DFT results

1. SrMg₂H₆ (P4/mmm), at 16 GPa: r²SCAN calculated direct band gap 3.117 eV
2. Sr₄GeTeI₂ (P2/m), +3% uniaxial strain along [100]: r²SCAN calculated direct band gap 0.381 eV
3. zinc-blende BeS, -1% biaxial strain in the (111) plane: HSE06 calculated direct band gap 6.730 eV
4. InGaPAs (Pmm2): revTPSS calculated direct band gap 0.480 eV
5. wolframite-type ScTaO₄ (P2/c), +2% uniaxial strain along [100]: revPBE0+SOC calculated direct band gap 6.585 eV
6. Sr₂AsCl (R-3m), +2% biaxial strain in the (0001) plane: GGA-PBEsol calculated direct band gap 1.328 eV
7. CdZn₅Se₆ (P3m1): HSE06 calculated direct band gap 1.980 eV; vs lab value: CdZn5Se6 (alloy, F-43m): band gap 2.43 eV (295 K, free-exciton photoluminescence)
8. TlAlF₄ (P4/mmm): DD-PBE0 calculated direct band gap 7.231 eV
9. Zn₆HgS₆Se (R3m): r2SCAN+rVV10 calculated direct band gap 1.312 eV
10. La₃Au₃SbP₂H₃ (R3): HSE06 calculated direct band gap 0.810 eV
11. Li2BeSnTe4 (I-4): HSE12s calculated direct band gap 2.155 eV
12. CdAlSbS (R3m): HSE06 calculated direct band gap 1.038 eV